Simulation summary

formula & space group & system & method & remark & net spin moment [μB/atom] & measured \\
\hline
Mn₂Fe₄HgGe & R3̄m, #166 & - & LDA & not the ground state & 0.52 & - \\
Ba₂FeNbO₆ (barium iron niobate) & P4/mmm, #123 & (001) in-plane biaxial strain of +0.75% & PBEsol & - & 0.40 & - \\
CoPd2Ni3 & Amm2 & - & vdW-DF-cx & - & 0.75 & - \\
KMnP & P4/nmm & - & PW91 & not the ground state & 0.54 & - \\
K₂OsCl₅Br & I4mm, #107 & - & RPBE & - & 0.22 & - \\
FePt (iron platinum) & Pm3̄m, #221 & - & r2SCAN & not the ground state & 1.82 & FePt (L1_0, P4/mmm): saturation moment per atom = 1.7 μB (approximate value, magnetometry) \\
CsRbMnF₄ & Pna2₁, #33 & - & PBE+U & - & 0.00 & - \\
Pd₃Ru₃GeSi₂ & P6̄, #174 & - & PBEsol & - & 0.03 & - \\
VNbO4 & I-4m2 & spins alternating (110) planes & HSEsol & - & 0.00 & - \\
CsRbMnH₆ & F4̄3m, #216 & - & PBE & - & 0.33 & - \\
LaFeNi₄ & P6̄m2, #187 & (112̄0) in-plane biaxial strain of +2.4% & PBE & - & 0.64 & - \\
RbZnCrF₆ & Imma, #74 & - & PBE+U & - & 0.33 & - \\
La₂RuVO₆ & P4/mmm, #123 & at p = 7.5 GPa & PBE & doubtful & 0.11 & - \\
V₂O₂Se & I4₁md, #109 & at p = 4.5 GPa & rSCAN & - & 0.62 & - \\
K₂Co₂Si₂O₇ & P3̄1m, #162 & - & PBE+U & - & 0.46 & - \\
Mn₂Te₃ & R3̄c, #167 & - & r2SCAN & - & 0.00 & - \\
cubic cobalt hexafluorozirconate & - & - & LDA & - & 0.38 & - \\
MnCoF4 & Cmm2 & -1.6% uniaxial strain along [010] & PBE & - & 0.00 & - \\
MnNiP & P6̄2m, #189 & - & PBEsol & - & 0.74 & - \\
SrBeTiPb₂ & P4/nmm, #129 & (001) in-plane biaxial strain of -0.75% & PBE & doubtful & 0.28 & - \\
hcp nickel & - & - & PBEsol & - & 0.65 & Ni (Fm-3m): saturation moment per atom = 0.616 μB (extrapolated to 0 K) \\
FeCl₂ (ferrous chloride) & C2/m, #12 & under uniaxial strain of +0.5% in the [010] direction & WC & not the ground state & 0.00 & unstrained FeCl2 (R-3m): saturation moment per atom = 1.467 μB (single crystal, in a saturating field, 4.2 K, saturation magnetisation above the metamagnetic transition) \\
Mn₃Al₂Ge₄O₁₄ & P321, #150 & - & PBE+U & - & 0.22 & - \\
HgMnS₂ & Cm, #8 & (001) in-plane biaxial strain of -2.4% & PBE & - & 0.00 & - \\
ZnNi₂O₄ & Imma, #74 & under uniaxial strain of -1.5% in the [100] direction & PBE & - & 0.14 & - \\
K₄MnZn₃F₁₂ & R3̄m, #166 & - & PBE+U & - & 0.25 & - \\
CrVCN & R3m & - & PBE & - & 0.41 & - \\
Rb₂InVF₆ & P1̄, #2 & - & PBE+U & - & 0.20 & - \\
K₂MnV₂O₇ & P4̄2₁m, #113 & - & r2SCAN & - & 0.42 & - \\
Mn5O8 & C2/m & - & RPBE & - & 0.08 & - \\
Mn₄GaAlC₄ & C2/m, #12 & fixed Mn₄GaAlB₄ cell & PBE & - & 0.60 & - \\
H₄NiO₂Cl₂ & C2/m, #12 & - & HSEsol & - & 0.22 & - \\